First-principles data

Formula  Symmetry  System  Theory  Remark  Highest zone-center phonon frequency [cm-1]  expt.
Mg2ZrGeO6  R3  -  GGA-PBE  without LO-TO splitting  657  -
LiCaZn₂  F4̄3m  -  MACE-MPA-0 (machine-learned potential)  without LO-TO splitting  294  -
beta-gallium(III) nitride  -  +3% uniaxial strain along [111]  GGA-PBE  without LO-TO splitting  507  unstrained GaN (F-43m): highest zone-centre phonon 552 cm⁻¹
PtAl3  P4/mmm  -  GGA-PBE  without LO-TO splitting  296  -
wurtzite zinc telluride  P6₃mc  -  GGA-PBE  without LO-TO splitting  171  ZnTe (zinc blende, F-43m): highest zone-centre phonon 177 cm⁻¹ (single crystal, 300 K, off-resonance Raman)
Cu₃Al  P4/mmm  -4.5% uniaxial strain along [001]  GGA-PBEsol  without LO-TO splitting  308  -
HgZn₂SeTe₂  P3m1  +3% biaxial strain in the (10-10) plane  GGA-PBEsol  without LO-TO splitting  199  -
Ta₂WRu  P4/mmm  -  GGA-PBEsol  without LO-TO splitting  209  -
thallium metal (Tl)  P6₃/mmc  +1% biaxial strain in the (0001) plane, other dimensions held  PET-OMAD-S (machine-learned potential)  without LO-TO splitting  77  -
GeSc₂Te₄  R3̄m  -  rVV10  without LO-TO splitting  232  -
zinc germanium nitride (ZnGeN₂)  R3m  on the lattice of ZnSiN2  GGA-PBE  without LO-TO splitting  830  unstrained ZnGeN2 (Pna21): highest zone-centre phonon 785.9 cm⁻¹ (single crystal, polarized micro-Raman)
ordered Ba₀.₅Sr₀.₅HfO₃  Fm3̄m  -  GGA-PBEsol  without LO-TO splitting  846  -